{"formula": "hexagonal Gd5Si3", "sg": "P63/mcm", "xc": "rev-vdW-DF2", "lattice parameter a [angstrom]": 8.532, "c [angstrom]": 6.358, "expt.": "a = 8.51, c = 6.39 Å (Mn5Si3 type)"}
{"formula": "AlB2-type ZrB2", "xc": "revTPSS", "E_f [eV/atom]": -1.11, "expt.": "formation enthalpy -322.59 kJ/mol (298 K)"}
{"formula": "KFeO2", "sg": "Pbca", "xc": "rev-vdW-DF2", "atomic volume [A^3/atom]": 15.3, "expt.": "volume 15.55 Å³/atom (diffraction)"}
{"formula": "orthorhombic CsNbB2O6", "sg": "Pmn21", "xc": "BLYP", "E_f [eV/atom]": -2.67}
{"formula": "monoclinic CaCuP2O7", "sg": "P21/c", "xc": "PBE0", "static dielectric constant": 7.8, "expt.": "static permittivity 7.33 (ceramic, microwave frequency)"}
{"formula": "cubic Ce3Pd3Bi4", "sg": "I-43d", "xc": "r2SCAN+D3", "spin magnetic moment of Ce [μ_B]": 0.89}
{"formula": "D022 TaPd3", "xc": "r2SCAN", "lattice parameter a [angstrom]": 3.896, "c [angstrom]": 8.002, "expt.": "a = 3.88, c = 7.978 Å (D022)"}
{"formula": "orthorhombic Bi6Cu3S10I", "sg": "Pnma", "xc": "BLYP", "remark": "it relaxed far from the starting structure", "calculated E_g [eV]": 0.33}
{"formula": "cubic CaF2", "sg": "Fm-3m", "xc": "PBEsol", "ω_max(Γ) with LO-TO splitting [cm^-1]": 465, "ν_LO(Γ) [cm^-1]": 465, "expt.": "zone-centre LO phonon 468 cm⁻¹ (fluorite, 200 K)"}
{"formula": "D03 Fe3Ga", "sg": "Fm-3m", "xc": "B3LYP", "lattice parameter a [angstrom]": 5.948, "expt.": "a = 5.812 Å"}
{"formula": "Li2WO4-I", "xc": "r2SCAN+rVV10, corrected for spin-orbit coupling", "calculated E_g [eV]": 5.57, "expt.": "optical gap 3.5 eV (indirect allowed Tauc fit, UV-Vis Kubelka-Munk Tauc plot)"}
{"formula": "SrMn2As2", "sg": "P-3m1", "xc": "optB86b-vdW", "spin magnetic moment of Mn [μ_B]": 3.48, "expt.": "ordered moment 3.6 μB (trigonal CaAl2Si2-type, for Mn, neutron diffraction)"}